First-principles data

PBEsol gives Mo3Hf2C5 (space group R-3m) an enthalpy of formation of -0.41 eV per atom.
HSE06@PBE predicts that SnGeHfZrO6 (space group R3m) has a computed Eg of 4.32 eV.
PET-OMat-S (machine-learned potential) predicts that Ge2SeTe (space group P3m1) (uniaxial strain ε = -0.75% along [11-20]) has a V/N of 26.1 Å3/atom.
LDA predicts that rock-salt AgBr (at a pressure of 1 GPa) has a V/N of 21.3 Å3/atom. In the lab, AgBr (Fm-3m) at ambient pressure shows a volume of 24.07 Å³/atom (diffraction).
PBEsol gives VNF (space group Cmmm) (remark: not the ground state) an enthalpy of formation of -1.43 eV per atom.
MACE-MPA-0 (machine-learned potential) predicts that VSi (space group Amm2) (remark: doubtful: it relaxed to a cell whose proportions differ from the given one's by over 8%) has a V/N of 13.0 Å3/atom.
PBE predicts that V2BiTaO10 (space group Pm) (at a pressure of 4 GPa) has a lattice constant a of 3.932 Å, a cell parameter along the b axis of 3.799 Å, a c lattice constant of 12.73 Å, a mass density of 5.690 g/cm³, a ⟨dNN⟩ of 1.828 Å and a distance from bismuth to the closest atom in its first coordination shell of 2.037 Å.
PET-MAD-S 1.6 (machine-learned potential) predicts that WO3 (space group Pm-3m) (remark: without LO-TO splitting) has a top zone-centre optical mode of 552 cm^-1.
MACE-MPA-0 (machine-learned potential) gives VMnO4 (space group Cmcm) (uniaxial strain ε = -1.5% along [100]) (remark: doubtful: it relaxed to a cell whose proportions differ from the given one's by over 8%) a V/N of 12.8 Å3/atom.
PBE gives B2 ScRu (space group Pm-3m) (-3.6% uniaxial strain along [001]) a V/N of 16.2 Å3/atom. Experimentally, unstrained ScRu (Pm-3m) has a volume of 16.43 Å³/atom (diffraction).
PBE predicts that SnGe2Te3 (space group I4/mmm) has a lattice constant a of 4.357 Å, a c lattice constant of 18.43 Å, a mass density of 6.139 g/cm³ and a ⟨dNN⟩ of 2.992 Å.
PBE0 predicts that Cs6OBr4 (space group R-3c) (biaxial ε∥ = -2.25%, (10-10) plane) has a computed Eg^dir of 3.847 eV.
PBEsol gives Cs4H4Se3SO16 (space group P1) (strained +6.75% in shear between [100] and [010]) a computed Eg^dir of 3.724 eV.
PBEsol gives Ga3AlN4 (space group P-43m) (keeping the Sc3AlN4 lattice) (remark: doubtful) a static k value of 13.8.
PBE predicts that anatase-type ZrO2 has a mass density of 4.680 g/cm³, a ⟨dNN⟩ of 2.083 Å, a lattice constant a of 4.032 Å, a c lattice constant of 10.76 Å and a d_min(Zr–any atom) of 2.083 Å. In the lab, ZrO2 (monoclinic, P21/c) shows a density of 5.65 g/cm³.
r2SCAN predicts that AgRbCs2F6 (space group Fm-3m) has a D(E) averaged from about 0.2 eV below to about 0.2 eV above EF of 1.001 states/eV per atom.
PBE+D3(BJ) predicts that Sn2TiS3Se3 (space group P3m1) (biaxial ε∥ = +2.4%, (0001) plane) has a V/N of 23.2 Å3/atom.
MACE-MPA-0 (machine-learned potential) gives NbGaSr3O7 (space group I4mm) a stiffness matrix element C44 of 52.98 GPa.
MACE-MPA-0 (machine-learned potential) gives Hf3SnO8 (space group Cmmm) an enthalpy of formation of -3.13 eV per atom.
PBEsol+D3 gives cubic SnO2 (space group Pa-3) (at a pressure of 8 GPa) an electron effective mass m* of 0.12 m₀. Experiment gives SnO2 (P42/mnm) at ambient pressure an electron mass of 0.3 m_e (density-of-states).
MACE-MPA-0 (machine-learned potential) gives Ba2SbTaO6 (space group Fm-3m) (remark: without LO-TO splitting) a top zone-centre optical mode of 745 cm^-1.
GFN1-xTB (tight binding) gives MoW7 (space group C2/m) a V/N of 17.2 Å3/atom.
GW (G0W0 from PBE) gives AlGa2InO6 (space group R3) a computed Eg^dir of 4.213 eV.
PBEsol gives Ni4CoSi10 (space group I4/m) (biaxial ε∥ = -2%, (001) plane) a D(E) averaged from about 0.4 eV below to about 0.4 eV above EF of 0.213 states/eV per atom and a mean in-plane stress σ∥ (positive = tensile) of -4.991 GPa.